First-principles data

HSE06+D3 run on tetragonal Bi3 Lu1 O4 Se2 in P4mm finished: calculated minimum direct band gap = 2.09 eV, mass per unit volume = 9.90 g/cm^3
r²SCAN+U+rVV10 run on monoclinic Br2 Cl4 Mo1 Ti1 in C2/m finished: mass per unit volume = 3.55 g/cm^3, decomposition energy (negative if stable) = 7 meV per atom
DFT (r2SCAN) run on pseudo-hollandite TlCr5S8 finished: magnetic moment per atom = 0.00 μ_B/atom
r²SCAN+rVV10 run on RbLa2CuS6 in C2/m finished: E_f = -1.60 eV per atom
r²SCAN+U run on rhombohedral Fe1 O2 Rb1 in R-3m finished: mass per unit volume = 5.31 g/cm^3
hybrid DFT (HSE06) run on trigonal Ba2 Sn1 Te3 in P-3m1 finished: calculated electronic band gap = 1.91 eV
hybrid DFT (HSE06) run on Na3Bi in Fm-3m finished: calculated electronic band gap = 0.13 eV; vs measured: Na3Bi (6-layer polytype, P63/mmc): band gap 0.07 eV (film, 4 layers, 4.5 K, scanning tunnelling spectroscopy)
DFT-PBE run on hexagonal Ni1 P1 in P63/mmc finished: E_f = -0.41 eV per atom
PBEsol, fully quasi-harmonic run on tetragonal K3 O12 W4 in P4/mmm finished: direction-averaged CLTE (PBEsol, full QHA, T = 300 K) = 4.8 ppm/K
r²SCAN+U run on orthorhombic Co1 Ge1 Li2 O4 in Pmn21 finished: magnetic moment per atom = 0.00 μ_B/atom
DFT (r2SCAN) run on monoclinic Cr2 F6 Li1 in C2/c finished: mass per unit volume = 3.78 g/cm^3, atomization energy per atom = 4.53 eV per atom
DFT (r2SCAN) run on tetragonal Hg1 P1 Pd5 in P4/mmm finished: mass per unit volume = 11.57 g/cm^3, decomposition energy (negative if stable) = -32 meV per atom, atomization energy per atom = 3.89 eV per atom, total DOS at the Fermi energy = 0.35 per eV per atom